Cs2LaBiSe4 (R-3m)
functional: HSE06+D3
computed band gap: 1.7 eV

CsCu<sub>2</sub>I<sub>3</sub> (F-43m, cubic)
functional: r2SCAN+rVV10
computed band gap: 1.4 eV

Ba<sub>4</sub>Mg<sub>3</sub>(CO<sub>3</sub>)<sub>6</sub>(C<sub>2</sub>O<sub>4</sub>) (C2, monoclinic)
functional: PBE0
computed least direct gap: 6.27 eV
density: 3.81 g/cm³
energy above competing phases: 32 meV/atom

YNi<sub>5</sub> (P6/mmm, hexagonal)
functional: r²SCAN
largest atomic moment: 0.51 μB
magnetisation: 0.28 T
size of the spin polarisation at Fermi level: 52 %
lead of parallel spins over the best other order: 28 meV per magnetic atom

CsAgMgI4 (I222)
functional: r2SCAN+rVV10
formation energy: -1.1 eV per atom

PdICl (P-1, triclinic)
functional: r2SCAN+rVV10
volume: 29 Å³ per atom

BeB<sub>2</sub>O<sub>4</sub> (R-3, rhombohedral)
functional: r²SCAN
electronic permittivity by r2SCAN: 2.91

LiCo<sub>2</sub>O<sub>4</sub> (I4<sub>1</sub>/amd, tetragonal)
functional: HSE
volume: 9 Å³ per atom

Cs<sub>2</sub>CaCoO<sub>4</sub> (Pmn2<sub>1</sub>, orthorhombic)
functional: r2SCAN+U
density: 4.53 g/cm³
energy above competing phases: 79 meV/atom

BaCo2O4 (Cmce)
functional: r2SCAN+U
magnetic moment: 0.0 μB per atom

disilver carbonate (P2<sub>1</sub>/m, monoclinic)
functional: an optimally tuned hybrid (PBE-based)
tuned share of exact exchange at short range: 37.7 %
spread of the Wannier function that it's tuned on: 1.08 Å²

Cu<sub>3</sub>(SeO<sub>3</sub>)<sub>2</sub>Cl<sub>2</sub> (C2/m, monoclinic)
functional: r2SCAN+rVV10
volume: 15 Å³ per atom
experiment: volume 15.19 Å³/atom (292 K, diffraction)

WIrSi (Pnma, orthorhombic)
functional: r²SCAN
formation energy: -0.4 eV per atom

CsPtAg (P4/mmm, tetragonal)
functional: r²SCAN
magnetic moment: 0.1 μB per atom

TlSiI<sub>3</sub> (Pna2<sub>1</sub>, orthorhombic)
functional: HSE
computed band gap: 1.7 eV

NbMoI<sub>8</sub> (Ccc2, orthorhombic)
functional: a test of r2SCAN+rVV10's magnetic order (no splitting calculated)
mean altermagnetic splitting in HSE06: 0.000 eV

LiAgS (Cmme, orthorhombic)
functional: GGA-PBEsol
computed least direct gap: 1.44 eV

BiPtI (F-43m, cubic)
functional: r2SCAN+rVV10
volume: 32 Å³ per atom

Sr<sub>3</sub>Fe<sub>3</sub>O<sub>8</sub> (Cm, monoclinic)
functional: r²SCAN
magnetic moment: 0.3 μB per atom

HfZr<sub>2</sub>O<sub>6</sub> (P2<sub>1</sub>/c, monoclinic)
functional: HSE
computed least direct gap: 5.34 eV

CaTcAsH (P4/nmm)
functional: r²SCAN
remark: the magnetic order is undecided
magnetic moment: 0.2 μB per atom

Na<sub>3</sub>NiO<sub>3</sub> (P-3m1, trigonal)
functional: r²SCAN
formation energy: -1.3 eV per atom

cubic perovskite sodium trifluoroberyllate
functional: PBE0
volume: 9 Å³ per atom

Cs<sub>2</sub>PoBr<sub>6</sub> (Fm-3m, cubic)
functional: r2SCAN+rVV10
volume: 36 Å³ per atom
experiment: volume 36.87 Å³/atom (diffraction)